Calculated properties

K₂O₂ [No. 64]
functional: AM05
V/N: 19.0 Å³ per atom
lab value: volume = 19.10 Å³/atom (diffraction)